First-principles data

Calculations on NaLuS2 (space group R-3m, rhombohedral) with PBEsol+D3 yield a volume per atom of 20.6 A^3/atom. Experimentally, NaLuS2 (R-3m) has a volume of 21.69 Å³/atom (300 K, diffraction).
Calculations on Cs2FeCl4 (space group I4/mmm, tetragonal) with PBEsol yield a volume per atom of 29.3 A^3/atom.
Calculations on cubic Rb2KInF6 (biaxially strained by +1.2% in the (001) plane) with SevenNet-l3i5 (machine-learned potential) yield a volume per atom of 20.6 A^3/atom. When unstrained Rb2KInF6 (Fm-3m) is measured, the volume is 18.78 Å³/atom (298 K, diffraction).
Calculations on Ba2TiSnO6 (space group P4/mmm, tetragonal) with optB88-vdW yield a volume per atom of 13.6 A^3/atom.
Calculations on InAlO3 (space group R32, rhombohedral) (biaxially strained by +1% in the (0001) plane) with revPBE+D3(BJ) yield a volume per atom of 10.9 A^3/atom.
Calculations on CoAuPb4 (space group I422, tetragonal) with PBE yield a volume per atom of 24.6 A^3/atom.
Calculations on SmNi3Ga2 (space group P-62m, hexagonal) with PBE yield a volume per atom of 15.4 A^3/atom.
Calculations on YNbO4 (space group P21) (-1% biaxial strain in the (001) plane) with PBEsol yield a volume per atom of 11.6 A^3/atom. Experimentally, unstrained YNbO4 (C2/c) has a volume of 12.22 Å³/atom (diffraction).